DFT results

- alpha-MnMoO₄ (C2/m): vdW-DF2 a-axis lattice constant 10.687 Å, lattice parameter b 9.701 Å, cell length c 7.257 Å, lattice angle β 106.15 degrees [observed: a = 10.469, b = 9.516, c = 7.143 Å (single crystal, single-crystal X-ray diffraction, on the paper's own axes)]
- monoclinic CrF₂ (P2₁/c): r2SCAN-L a-axis lattice constant 3.638 Å, lattice parameter b 4.653 Å, cell length c 5.496 Å, lattice angle β 120.97 degrees [observed: a = 3.505 Å (diffraction cell quoted from ICSD 31827, on the paper's own axes)]
- double perovskite Ba₂MgWO₆ (Fm3̄m): AM05 a-axis lattice constant 8.090 Å [observed: a = 8.108 Å (diffraction)]
- monoclinic Bi₃O₄Cl (C2/c): RPBE a-axis lattice constant 20.375 Å, lattice parameter b 5.911 Å, cell length c 5.987 Å, lattice angle β 106.90 degrees
- Nb₂SnC MAX phase: rev-vdW-DF2 a-axis lattice constant 3.258 Å, cell length c 13.789 Å [observed: a = 3.241, c = 13.802 Å]
- triclinic LiSrAl₃N₄ (P1̄): RPBE a-axis lattice constant 5.928 Å, lattice parameter b 7.592 Å, cell length c 10.068 Å, α 83.69 degrees, lattice angle β 76.84 degrees, unit-cell parameter γ 79.61 degrees
- monoclinic K₄Ge(P₂S₆)₂ (C2/c): MS2 a-axis lattice constant 12.438 Å, lattice parameter b 7.982 Å, cell length c 23.409 Å, lattice angle β 100.83 degrees
- tetragonal PbTiO₃: PBE0 a-axis lattice constant 3.809 Å, cell length c 4.667 Å [observed: a = 3.9 Å (tetragonal perovskite, ceramic, 300 K, powder XRD)]
- CsSnI3 (Pnma): RPBE a-axis lattice constant 9.103 Å, lattice parameter b 12.818 Å, cell length c 8.990 Å [observed: a = 10.35, b = 4.763, c = 17.684 Å (300 K, X-ray diffraction, on the paper's own axes)]
- triclinic K₂Mn(SO₄)₂·2H₂O (P1̄): SCAN a-axis lattice constant 6.504 Å, lattice parameter b 7.263 Å, cell length c 10.639 Å, α 72.66 degrees, lattice angle β 74.10 degrees, unit-cell parameter γ 69.93 degrees
- Yb (Fm-3m): vdW-DF3-opt2 a-axis lattice constant 5.088 Å [observed: a = 5.46 Å (fcc, 298 K)]
- CuHg(SeO3)2 (P21/c): BLYP (remark: it relaxed far from the starting structure) a-axis lattice constant 14.964 Å, lattice parameter b 14.510 Å, cell length c 8.257 Å, lattice angle β 98.05 degrees
- spinel Ag₂MoO₄: DFT (PBE) a-axis lattice constant 9.432 Å [observed: a = 9.28 Å (H1_1 (spinel type), diffraction)]
- gamma′-Fe₄N (Pm3̄m): PBE+D3 a-axis lattice constant 3.756 Å [observed: a = 3.801 Å (γ', N-rich limit of homogeneity range)]
- cotunnite-type ThS₂: vdW-DF3-opt2 a-axis lattice constant 7.247 Å, lattice parameter b 4.251 Å, cell length c 8.626 Å [observed: a = 7.263, b = 4.267, c = 8.617 Å (diffraction, on the paper's own axes)]
- SrCd2Sb2 (P-3m1): r2SCAN+rVV10 a-axis lattice constant 4.723 Å, cell length c 7.816 Å [observed: a = 4.709, c = 7.822 Å (diffraction)]
- calcite CaCO₃ (R3̄c): vdW-DF3-opt2 a-axis lattice constant 5.009 Å, cell length c 16.815 Å [observed: a = 4.985, c = 17.062 Å (calcite, X-ray powder diffraction)]
- orthorhombic Rb₂CuVS₄ (Fddd): optB86b-vdW a-axis lattice constant 5.416 Å, lattice parameter b 13.205 Å, cell length c 23.185 Å [observed: a = 5.448, b = 13.31, c = 23.431 Å (X-ray diffraction, on the paper's own axes)]
- crednerite CuMnO₂: vdW-DF-cx a-axis lattice constant 5.512 Å, lattice parameter b 2.854 Å, cell length c 5.885 Å, lattice angle β 103.29 degrees [observed: a = 5.592, b = 2.883, c = 5.892 Å (on the paper's own axes)]
- lacunar spinel GaV₄S₈ (F4̄3m): HSEsol a-axis lattice constant 9.707 Å [observed: a = 9.661 Å (300 K, X-ray powder diffraction)]
- 211 MAX phase Nb₂AlC: r2SCANh a-axis lattice constant 3.100 Å, cell length c 13.907 Å [observed: a = 3.107, c = 13.888 Å (X-ray diffraction)]
- zinc-blende GaN: revPBE a-axis lattice constant 4.574 Å [observed: a = 4.52 Å (cubic, 300 K)]
- CuAu-type NbIr: LAK a-axis lattice constant 2.899 Å, cell length c 3.885 Å [observed: a = 2.85, c = 3.861 Å (diffraction)]
- trigonal FeBr₂ (P3̄m1): rev-vdW-DF2 a-axis lattice constant 3.677 Å, cell length c 6.186 Å [observed: a = 3.74, c = 6.171 Å (hexagonal)]
- orthorhombic Ba₃ThSe₇ (Imm2): r2SCAN-L a-axis lattice constant 5.847 Å, lattice parameter b 12.539 Å, cell length c 9.587 Å
- orthorhombic Ca₂Ge: hybrid DFT (HSE06) a-axis lattice constant 7.679 Å, lattice parameter b 4.846 Å, cell length c 9.064 Å [observed: a = 7.734, b = 4.834, c = 9.069 Å (diffraction, on the paper's own axes)]
- hcp Sc (P63/mmc): optB88-vdW a-axis lattice constant 3.293 Å, cell length c 5.094 Å [observed: a = 3.308, c = 5.268 Å (alpha, hcp, 298 K)]
- Sr3Cu2Sc2O5S2 (I4/mmm): DFT (r2SCAN) a-axis lattice constant 4.066 Å, cell length c 25.924 Å [observed: a = 4.076, c = 25.985 Å (diffraction)]
- B2 RhAl (Pm-3m): HSEsol a-axis lattice constant 2.951 Å [observed: a = 2.98 Å (CsCl type)]
- monoclinic Tl₂CeP₂S₇ (P2₁/c): PBE0 a-axis lattice constant 9.736 Å, lattice parameter b 6.780 Å, cell length c 21.078 Å, lattice angle β 109.94 degrees
- mullite-type Bi₂Ga₄O₉: LAK a-axis lattice constant 8.051 Å, lattice parameter b 8.415 Å, cell length c 5.964 Å [observed: a = 7.934, b = 8.301, c = 5.903 Å (diffraction, on the paper's own axes)]
- Heusler Mn₂VGa (Fm3̄m): revPBE+D3 a-axis lattice constant 5.734 Å [observed: a = 6.095 Å (diffraction)]